Computed values

| compound | symmetry | case | method | remark | calculated bandgap energy [eV] | lab value |
|---|---|---|---|---|---|---|
| Mo2Hf3Se9Te | P3m1 | 1 GPa | BEEF-vdW | - | 0.0 | - |
| CaMgRb2F6 | Fm-3m | - | hybrid DFT (HSE06) | - | 9.2 | - |
| TiCaAs2O8 | C2/m | at the lattice parameters of CaTiP2O8 | sX-LDA | - | 4.1 | - |
| MgTe | R3m | - | PBE0-1/3 | - | 4.5 | MgTe (F-43m): band gap 3.67 eV (2 K) |
| Ga2La | P6/mmm | -2% strain applied along the [1-100] axis | HISS | - | 0.0 | unstrained Ga2La (P6/mmm): band gap 0 eV (a metal, no gap) |
| Ga4B3As7 | R3m | - | DFT (PBEsol) | - | 0.2 | - |
| VInSrF6 | P312 | at the lattice parameters of CaInVF6 | hybrid DFT (HSE06) | - | 3.3 | - |
| B5P2AsSb2 | Imm2 | - | BLYP | - | 0.7 | - |
| Ti4SnSe6Te4 | P3m1 | on the lattice of Hf4SnSe6Te4 | hybrid DFT (HSE06) | - | 0.0 | - |
| GaHf6N | R-3 | - | AM05 | - | 0.0 | - |
| TaZrK2O6 | Fm-3m | biaxially strained by +0.75% in the (001) plane | HSEsol | - | 0.0 | - |
| laitakarite (Bi4Se3) | - | biaxially strained by -2% in the (10-10) plane | HSE06+D3(BJ) | - | 0.0 | - |
| C6H2B2Cl2Se4 | P-1 | biaxially strained by -3% in the (001) plane, cell otherwise fixed | DD-r²SCANH | - | 4.8 | - |
| Al6CuNiPt2 | Amm2 | - | mBEEF | - | 0.0 | - |
| SnZnSe | R3m | at the lattice parameters of HgSnSe | DFT (PBEsol) | - | 0.6 | - |
| Mo2TaN3 | R32 | - | DFT (r2SCAN) | - | 0.0 | - |
| CI3F3Ge | C2/m | - | HSEsol | - | 2.6 | - |
| Zr4AsP3 | Pm-3m | at the lattice parameters of Am4AsP3 | HSE12s | - | 0.0 | - |
| AuTl2K3O2Te | P-4m2 | - | HISS | - | 1.7 | - |
| PbNi9Fe2 | P4/mmm | - | HISS | - | 0.0 | - |
| Mo3CAs | Cmcm | +0.5% biaxial strain in the (001) plane | DFT (r2SCAN) | - | 0.0 | - |
| PbSi6C3 | R3m | - | DFT (LDA) | - | 0.0 | - |
| HgSrGeSe4 | Ama2 | 2 GPa | HLE16 | - | 1.8 | HgSrGeSe4 (Ama2) at ambient pressure: band gap 2.42 eV (powder) |
| LiP3O8 | C2/m | - | SCAN+rVV10 | doubtful: it relaxed to a cell whose proportions differ from the given one's by over 8% | 5.2 | - |
| SnV2HfS8 | P2/m | ferromagnetic | HSE06+D3(BJ) | - | 0.0 | - |
| Ta2Nb2S7Te | Pm | - | rVV10 | - | 0.0 | - |
| NbSn2Se2S4 | C2/m | +1.5% biaxial strain in the (001) plane, other dimensions held | r²SCAN+D3(BJ) | - | 0.0 | - |
| Gd3S2F4 | I4/mmm | - | HSEsol | - | 0.0 | - |
| NbRb3Se3Te | R3m | - | MS2 | - | 2.1 | - |
| CrGa2 | P6/mmm | - | DFT (PBEsol) | - | 0.0 | - |
| Mo2FeTe4 | P-1 | on the lattice of Mo2RuTe4 | hybrid DFT (HSE06) | - | 0.7 | - |
| C3H20N4Se10 | Fmm2 | on the lattice of C3H20N4S10 | B1WC | - | 2.0 | - |